PET-OMAD-S (machine-learned potential) run on SiGe (space group Pnnm) (remark: without LO-TO splitting) finished: highest zone-center phonon frequency = 462 cm-1; vs experimental value: Si0.5Ge0.5 (diamond-type random alloy, Fd-3m): highest zone-centre phonon 490 cm⁻¹ (film, 300 K, Raman scattering)
PBEsol run on hexagonal Nb₂BP (space group P6₃/mmc) finished: formation energy = -0.91 eV/atom